Simulation summary

formula, space group, system, theory, volume [Å³ per atom], experimental value
TiMoCoAl5, P4/mmm, +0.5% uniaxial strain along [100], DFT-PBE, 14.7, -
NbVCB, #160, -, PW91, 10.7, -
Al2ScGaO6, #146, under biaxial strain of -1.5% in the (0001) plane, DFT-PBEsol, 9.4, -
NiCoIrW, #47, -, DFT-PBEsol, 12.5, -
rock-salt NaCl, -, -, DFT-r2SCAN, 22.0, "volume = 22.43 Å³/atom (298 K, diffraction)"
AgTi2, #139, under 1.5 GPa, DFT-PBEsol, 16.4, -
schiavinatoite (BNbO4), -, -, SevenNet-l3i5 (machine-learned potential), 9.2, volume = 8.81 Å³/atom (diffraction)
CuBa2TeO6, #139, under biaxial strain of +2% in the (110) plane, DFT-PBEsol, 13.6, unstrained CuBa2TeO6 (I4/m): volume = 13.50 Å³/atom (diffraction)
delafossite CoPdO2, -, "ε_[11-20] = -1.5%, uniaxial", PET-OMat-S (machine-learned potential), 10.4, -
ordered CdSe0.5Te0.5, #156, -, PET-OMAD-S (machine-learned potential), 31.1, -
Sc4In2BN7, #44, -, MACE-MPA-0 (machine-learned potential), 11.6, -
ScBSe3, #119, under biaxial strain of +1.5% in the (001) plane, DFT-PBE, 21.1, -
Sn4Co3Au, #12, -, DFT-PBE, 18.9, -
Bi, #225, -, DFT-PBE, 31.9, "Bi (R-3m): volume = 34.99 Å³/atom (4 K, diffraction)"
CuCo, #187, under biaxial strain of +1.5% in the (10-10) plane, MEAM (force field), 11.8, -
ZnBeSeTe, #156, under biaxial strain of +1.5% in the (0001) plane, DFT-PBE, 23.7, -